MoV2O8, 2D sheet
functional: r2SCAN
lattice parameter along the a axis: 3.607 angstrom
b: 18.54 angstrom
average nearest-neighbor distance: 1.709 angstrom
thickness excluding van der Waals radii: 4.276 angstrom
minimum first-shell distance around O: 1.561 angstrom
largest O–ligand distance in the first coordination shell: 1.977 angstrom

ScNbO4 (P-4m2), at 8 GPa
functional: PBE
lattice parameter along the a axis: 3.480 angstrom
lattice constant c: 5.141 angstrom
volumetric mass density: 5.384 g/cm^3
average nearest-neighbor distance: 2.007 angstrom

monoclinic AgLiCSe3 (Cc), P = 3 GPa
functional: PBEsol
lattice parameter along the a axis: 10.62 angstrom
b: 6.225 angstrom
lattice constant c: 7.551 angstrom
volumetric mass density: 5.286 g/cm^3
average nearest-neighbor distance: 2.083 angstrom
minimum first-shell distance around Li: 2.550 angstrom

monoclinic InAuI4 (C2/m), P = 3 GPa
functional: PBE+D3(BJ)
lattice parameter along the a axis: 13.02 angstrom
b: 4.118 angstrom
lattice constant c: 7.095 angstrom
volumetric mass density: 7.276 g/cm^3
average nearest-neighbor distance: 2.911 angstrom

monoclinic Fe3Mn (C2/m), under biaxial strain of +2% in the (001) plane
functional: PBE
remark: doubtful
lattice parameter along the a axis: 8.460 angstrom
b: 2.525 angstrom
lattice constant c: 4.325 angstrom
volumetric mass density: 8.134 g/cm^3
average nearest-neighbor distance: 2.499 angstrom
minimum first-shell distance around Fe: 2.494 angstrom

orthorhombic Al3P2As (Imm2), under biaxial strain of +0.8% in the (001) plane
functional: LDA
lattice parameter along the a axis: 3.927 angstrom
b: 11.78 angstrom
lattice constant c: 5.461 angstrom
volumetric mass density: 2.864 g/cm^3
average nearest-neighbor distance: 2.375 angstrom
minimum first-shell distance around P: 2.363 angstrom

orthorhombic Co2Fe3 (Fmmm), under biaxial strain of +2% in the (100) plane
functional: PBEsol
lattice parameter along the a axis: 2.719 angstrom
b: 4.026 angstrom
lattice constant c: 20.17 angstrom
volumetric mass density: 8.587 g/cm^3
average nearest-neighbor distance: 2.422 angstrom
minimum first-shell distance around Fe: 2.420 angstrom

monoclinic Sn3ZrS3Se5 (Pm)
functional: PBE+D3(BJ)
lattice parameter along the a axis: 6.561 angstrom
b: 3.749 angstrom
lattice constant c: 11.92 angstrom
volumetric mass density: 5.317 g/cm^3
average nearest-neighbor distance: 2.625 angstrom
β (conventional cell): 90.98 °

NiPS3 (C2/m), +3.6% uniaxial strain along [010]
functional: PBE+D3(BJ)
remark: not the ground state
lattice parameter along the a axis: 5.706 angstrom
b: 10.33 angstrom
lattice constant c: 6.390 angstrom
volumetric mass density: 3.423 g/cm^3
average nearest-neighbor distance: 2.123 angstrom
minimum first-shell distance around S: 2.048 angstrom
observed: NiPS3 (C2/m): a = 5.81 Å (on the paper's own axes)

rhombohedral PbSi4C5 (R3m)
functional: PBE
lattice parameter along the a axis: 3.219 angstrom
lattice constant c: 39.97 angstrom
volumetric mass density: 5.272 g/cm^3
average nearest-neighbor distance: 1.913 angstrom
minimum first-shell distance around Si: 1.836 angstrom
largest Si–ligand distance in the first coordination shell: 1.958 angstrom

kieserite-type MgH2SeO5 (C2/c)
functional: PBE
lattice parameter along the a axis: 6.995 angstrom
b: 8.300 angstrom
lattice constant c: 7.755 angstrom
volumetric mass density: 3.038 g/cm^3
average nearest-neighbor distance: 1.487 angstrom
β (conventional cell): 115.9 °

orthorhombic CrGdB3C (Pbam)
functional: PBE+U
lattice parameter along the a axis: 5.804 angstrom
b: 11.04 angstrom
lattice constant c: 3.580 angstrom

BiMn2SbO6 (R3), +2.25% biaxial strain in the (0001) plane
functional: PBEsol
lattice parameter along the a axis: 5.644 angstrom
lattice constant c: 13.48 angstrom
volumetric mass density: 7.191 g/cm^3
average nearest-neighbor distance: 2.034 angstrom
minimum first-shell distance around O: 1.958 angstrom
largest O–ligand distance in the first coordination shell: 2.129 angstrom

orthorhombic VTa3O10 (Pmm2)
functional: PBE
lattice parameter along the a axis: 3.784 angstrom
b: 7.409 angstrom
lattice constant c: 6.192 angstrom
volumetric mass density: 7.210 g/cm^3
average nearest-neighbor distance: 1.890 angstrom

tetragonal ordered AlP0.75As0.25 (I-42m), under biaxial strain of -1% in the (001) plane
functional: PBEsol
lattice parameter along the a axis: 5.467 angstrom
lattice constant c: 11.15 angstrom
volumetric mass density: 2.747 g/cm^3
average nearest-neighbor distance: 2.372 angstrom
minimum first-shell distance around P: 2.360 angstrom
largest P–ligand distance in the first coordination shell: 2.370 angstrom

trigonal VTiBa2S6 (P-3m1), under biaxial strain of +1.5% in the (0001) plane
functional: PBEsol
lattice parameter along the a axis: 6.761 angstrom
lattice constant c: 5.546 angstrom
volumetric mass density: 4.279 g/cm^3
average nearest-neighbor distance: 2.569 angstrom
minimum first-shell distance around Ba: 3.350 angstrom
largest Ba–ligand distance in the first coordination shell: 3.439 angstrom

rhombohedral Sb
functional: PBEsol
lattice parameter along the a axis: 4.327 angstrom
lattice constant c: 11.05 angstrom
volumetric mass density: 6.770 g/cm^3
average nearest-neighbor distance: 2.931 angstrom
minimum first-shell distance around Sb: 2.931 angstrom
largest Sb–ligand distance in the first coordination shell: 3.297 angstrom
observed: a = 4.308, c = 11.274 Å, density = 6.69 g/cm³ (300 K)

cubic Mg2Ge
functional: PBEsol
lattice parameter along the a axis: 6.361 angstrom
volumetric mass density: 3.129 g/cm^3
average nearest-neighbor distance: 2.754 angstrom
observed: a = 6.38 Å (antifluorite, 298 K), density = 3.08 g/cm³ (antifluorite)

CoGe2 (Cmce), at 8 GPa
functional: PBEsol
lattice parameter along the a axis: 10.60 angstrom
b: 5.510 angstrom
lattice constant c: 5.511 angstrom
volumetric mass density: 8.428 g/cm^3
average nearest-neighbor distance: 2.405 angstrom
minimum first-shell distance around Ge: 2.398 angstrom
observed: CoGe2 (face-centered orthorhombic) at ambient pressure: density = 7.5 g/cm³

tetragonal ordered In0.75Ga0.25Te (I422), under biaxial strain of +3% in the (110) plane
functional: r2SCAN
lattice parameter along the a axis: 8.527 angstrom
lattice constant c: 7.402 angstrom
volumetric mass density: 5.712 g/cm^3
average nearest-neighbor distance: 3.031 angstrom
minimum first-shell distance around Te: 2.838 angstrom
largest Te–ligand distance in the first coordination shell: 2.854 angstrom

tetragonal Al7NiPt2Ru4 (P4mm)
functional: r2SCAN
lattice parameter along the a axis: 3.020 angstrom
lattice constant c: 20.46 angstrom
volumetric mass density: 9.273 g/cm^3
average nearest-neighbor distance: 2.552 angstrom
minimum first-shell distance around Pt: 2.613 angstrom
largest Pt–ligand distance in the first coordination shell: 3.020 angstrom

monoclinic Zr2MnNaF11 (C2/m)
functional: PBE+U
lattice parameter along the a axis: 9.328 angstrom
b: 6.913 angstrom
lattice constant c: 7.909 angstrom
β (conventional cell): 115.9 °

rhombohedral WVTi3C5 (R3m)
functional: r2SCAN
lattice parameter along the a axis: 3.036 angstrom
lattice constant c: 37.35 angstrom
volumetric mass density: 7.328 g/cm^3
average nearest-neighbor distance: 2.140 angstrom

orthorhombic Ti3TaSi4 (Pmmm), [100] axis strained uniaxially by -0.8%
functional: PBEsol
lattice parameter along the a axis: 3.526 angstrom
b: 4.321 angstrom
lattice constant c: 7.584 angstrom
volumetric mass density: 6.279 g/cm^3
average nearest-neighbor distance: 2.581 angstrom
minimum first-shell distance around Ti: 2.562 angstrom